cubic Laves phase YRh2 by optB86b-vdW => volume 17.5 Å³/atom [measured: volume = 17.29 Å³/atom (diffraction)]
NdTe2 (neodymium ditelluride) [P4/nmm] by revTPSS => volume 30.3 Å³/atom [measured: volume = 29.30 Å³/atom (diffraction)]